NdMg12 (I4/mmm): calculated and measured properties

Volume: calculated: r2SCAN 23.87 Å³/atom | experiment: 24.24 Å³/atom (diffraction)